Computed values

According to r2SCAN+rVV10, trigonal Pb6C5Ge (P3m1) has a density of states within about 0.4 eV of the Fermi energy of 0.206 states/eV per atom.
According to DFT (PBE), rhombohedral Hf3ZrCN3 (R3m) (+1% strain applied along the [0001] axis) has a theoretical electronic band gap of 0.00 eV.
According to PET-OMAD-S (machine-learned potential), a sheet of MoSSe (remark: without LO-TO splitting) has a maximum zone-center phonon frequency (no LO-TO splitting) of 432 cm-1.
According to Tersoff (force field), orthorhombic GeSi3 (Fmm2) (+2% (100) biaxial strain, out-of-plane dimension fixed) has an E_strain of 9.900 meV/atom and a mean in-plane stress (negative in compression) of 3.464 GPa.
At the DFT (PBE) level, K3TaBi2O9 (P4/mmm) (remark: doubtful) shows a density of states within about 0.4 eV of the Fermi energy of 0.186 states/eV per atom.
At the PET-OMat-S (machine-learned potential) level, zinc-blende ZnS (F-43m) (-3.6% biaxial strain in the (001) plane, other dimensions held) (remark: without LO-TO splitting) shows a maximum zone-center phonon frequency (no LO-TO splitting) of 300 cm-1. In the lab, unstrained ZnS (F-43m) shows a highest zone-centre phonon of 277.5 cm⁻¹ (16 K, Raman scattering).
According to DFT (PBE), tetragonal CuZnBiS4 (I-4) (0.5 GPa) has a volume per atom of 23.0 Å3/atom.
According to DFT (PBE), trigonal InAu2Sb3 (P3m1) has a density of states within about 0.2 eV of the Fermi energy of 0.573 states/eV per atom.
According to DFT (PBE), tetragonal BaSrTi2O6 (P4/mmm) (applied [110]–[001] shear of +4.5%) has an average nearest-neighbor distance ⟨dNN⟩ of 2.144 Å, a minimum first-shell coordination distance d_min of O of 1.990 Å and a longest O bond length in the first coordination shell of 1.994 Å.
According to DFT (PBEsol), tetragonal Ti2CuAl (P4/mmm) (biaxially strained by +0.5% in the (001) plane) has a density of states within about 0.2 eV of the Fermi energy of 0.974 states/eV per atom.
According to DFT (r2SCAN), tetragonal NbRu2Al (P4/mmm) (remark: doubtful: it includes the strain energy of another functional's geometry) has a formation energy from the elements of -0.63 eV atom⁻¹.
According to PET-OMat-S (machine-learned potential), tetragonal MoZrN2 (P4/mmm) has a volume per atom of 11.1 Å3/atom.